{"formula": "rock-salt TaC", "sg": "Fm-3m", "xc": "DFT (r2SCAN)", "volume [A^3/atom]": 11.1, "lab value": "volume = 11.04 Å³/atom (diffraction)"}
{"formula": "Co2Ge3La2PbSi2", "sg": "Iba2, no. 45", "xc": "DFT-PBEsol", "volume [A^3/atom]": 18.7}
{"formula": "Mo2S8Sn", "sg": "C2/m, no. 12", "xc": "r²SCAN+rVV10", "volume [A^3/atom]": 21.6}
{"formula": "Au3PSe4", "sg": "Pmn21", "xc": "PBE0", "volume [A^3/atom]": 25.7}